## Ti<sub>2</sub>PtNiGe<sub>2</sub> (R3m)
DFT (PBEsol) results
calculated smallest direct gap: 1.202 eV

## LaScO<sub>3</sub> (lanthanum scandate) (P2/c)
HISS results
calculated smallest direct gap: 5.794 eV
experiment: LaScO3 (Pnma): band gap 6.0 eV (onset of optical conductivity)

## ScNbO4 (Cmmm), +1.6% uniaxial strain along [100], other dimensions held
hybrid DFT (HSE06) results
calculated smallest direct gap: 3.693 eV
hole mass (harmonic mean over directions): 1.997 m_e
experiment: unstrained ScNbO4 (monoclinic wolframite-type, P2/c): band gap 4.8 eV (powder, UV-vis diffuse reflectance)

## CB<sub>4</sub>Cl<sub>6</sub>O (R3m), shear strain of +3% between the [0001] and [11-20] directions
rev-vdW-DF2 results
calculated smallest direct gap: 4.038 eV

## cubic inverse perovskite Ca<sub>3</sub>GeO, 1 GPa
hybrid DFT (HSE06) results
calculated smallest direct gap: 0.507 eV
median energy of the optical transitions: 3.195 eV
experiment: Ca3GeO (Imma) at ambient pressure: band gap 0.8 eV (powder, diffuse reflectance)

## C<sub>7</sub>H<sub>9</sub>NO<sub>6</sub>S (P-1), 0.5 GPa
r2SCAN+D4 results
calculated smallest direct gap: 3.583 eV

## XeF4 (I4/m), at 4 GPa
GLLB-SC results
calculated smallest direct gap: 5.204 eV

## C<sub>5</sub>H<sub>4</sub>O<sub>3</sub> (P2<sub>1</sub>/c), 4 GPa
DD-PBE0 results
calculated smallest direct gap: 5.867 eV

## ScGe<sub>2</sub>SbTe<sub>5</sub> (P3m1), (0001) plane strained biaxially by -2%
GW (G₀W₀@r2SCAN) results
calculated smallest direct gap: 0.540 eV

## LuInCl<sub>2</sub>Br<sub>4</sub> (C2)
DFT (r2SCAN) results
calculated smallest direct gap: 3.437 eV

## Cs<sub>2</sub>HfBr<sub>5</sub>I (I4mm), (110) plane strained biaxially by +1%
LAK results
calculated smallest direct gap: 3.351 eV

## In<sub>6</sub>BSb<sub>7</sub> (R3)
HISS results
calculated smallest direct gap: 0.909 eV
hole mass (harmonic mean over directions): 0.105 m_e

## MgAl2O4 spinel (Fd-3m), -1.5% biaxial strain in the (110) plane, other dimensions held
r2SCANh results
calculated smallest direct gap: 7.354 eV

## Bi3SbSeTe5 (R3m), at 0.5 GPa
TPSSh results
calculated smallest direct gap: 0.723 eV

## Hg<sub>2</sub>Cd<sub>3</sub>Te<sub>5</sub> (R3m)
hybrid DFT (HSE06) results
calculated smallest direct gap: 0.696 eV

## Lu<sub>2</sub>S<sub>2</sub>Te (Immm)
DFT (r2SCAN) results
calculated smallest direct gap: 2.406 eV

## Ag<sub>2</sub>AlTlS<sub>4</sub> (I-4)
hybrid DFT (HSE06) results
calculated smallest direct gap: 1.570 eV

## ZrSe<sub>3</sub> (zirconium triselenide) (P2<sub>1</sub>/m), shear strain of +1.5% between the [010] and [100] directions
HSE06+D3 results
calculated smallest direct gap: 1.315 eV
energy relative to the unstrained cell: 0.455 meV/atom
shear stress: 0.413 GPa

## Cu<sub>2</sub>CdGeS<sub>2</sub>Se<sub>2</sub> (C2)
hybrid DFT (HSE06) results
calculated smallest direct gap: 1.298 eV

## COSe (R3m), in the COS lattice
GW (G₀W₀@HSE06) results
calculated smallest direct gap: 7.792 eV

## C<sub>6</sub>H<sub>6</sub>In<sub>2</sub>F<sub>2</sub>S<sub>4</sub> (P-1), 1 GPa
DFT-LDA results
calculated smallest direct gap: 3.063 eV

## LuAlH4F2 (I4/mmm)
HSE12s results
calculated smallest direct gap: 4.926 eV

## Sc<sub>2</sub>GeO<sub>5</sub> (C2/c), uniaxial strain ε = +2% along [010]
r2SCAN+rVV10 results
calculated smallest direct gap: 4.853 eV

## Mg<sub>2</sub>STe (Pmc2<sub>1</sub>)
hybrid DFT (HSE06) results
calculated smallest direct gap: 3.038 eV

## CBrAs (R3m)
HSE06+D3 results
calculated smallest direct gap: 4.118 eV
hole mass (harmonic mean over directions): 1.332 m_e

## HfPd<sub>2</sub>O<sub>6</sub> (P-31m)
DFT (r2SCAN) results
calculated smallest direct gap: 1.513 eV

## SiSeS (Pm)
HSE06+D3 results
calculated smallest direct gap: 3.788 eV
energy relative to the Pbcm order with 33% unlike pairs: 0.948 meV/atom

## Mg<sub>2</sub>GaVO<sub>6</sub> (R3)
hybrid DFT (HSE06) results
calculated smallest direct gap: 3.467 eV
hole mass (harmonic mean over directions): 1.225 m_e

## Ag<sub>8</sub>SiGe<sub>3</sub>S<sub>12</sub> (P1)
hybrid DFT (HSE06) results
calculated smallest direct gap: 2.381 eV

## Sc<sub>5</sub>AgS<sub>8</sub> (F-43m), (111) plane strained biaxially by +1%
revPBE0 results
calculated smallest direct gap: 3.179 eV

## CdMg<sub>3</sub>S<sub>4</sub> (I-42m)
hybrid DFT (HSE06) results
calculated smallest direct gap: 3.827 eV

## InNF (C2/m)
hybrid DFT (HSE06) results
calculated smallest direct gap: 3.303 eV